We ran MACE-MPA-0 (machine-learned potential) on Mo5Co3Pt2 (P4/mmm) and found that its elastic stiffness coefficient c<sub>44</sub> is 140.7 GPa.

When AlB2-type titanium diboride (P6/mmm) is calculated with SevenNet-l3i5 (machine-learned potential), the elastic stiffness coefficient c<sub>44</sub> is 183.8 GPa, the isotropic Poisson ratio (VRH) is 0.211, the polycrystalline longitudinal sound velocity is 10.47 km s⁻¹, the polycrystalline transverse sound velocity is 6.334 km s⁻¹ and the Debye temperature from elastic constants is 1018 K. Measurements on TiB2 (P6/mmm) find a C44 of 263.2 GPa (single crystal, 300 K, rectangular parallelepiped resonance), a Poisson's ratio of 0.11 (AlB2 type), a longitudinal speed of sound of 11.3 km/s (ceramic, elastic shock wave velocity), a transverse speed of sound of 7300 m/s (ceramic, about 1% porous, ultrasonic) and a Debye temperature of 1010 K.

When Ga<sub>5</sub>Al<sub>3</sub>S<sub>8</sub> (P3m1) is calculated with PET-MAD-S 1.6+D3(BJ) (machine-learned potential), the elastic stiffness coefficient c<sub>44</sub> is 9.41 GPa.

We ran MACE-MPA-0 (machine-learned potential) on CuS (copper(II) sulphide) (P4<sub>2</sub>/mmc) and found that its elastic stiffness coefficient c<sub>44</sub> is 1.08 GPa.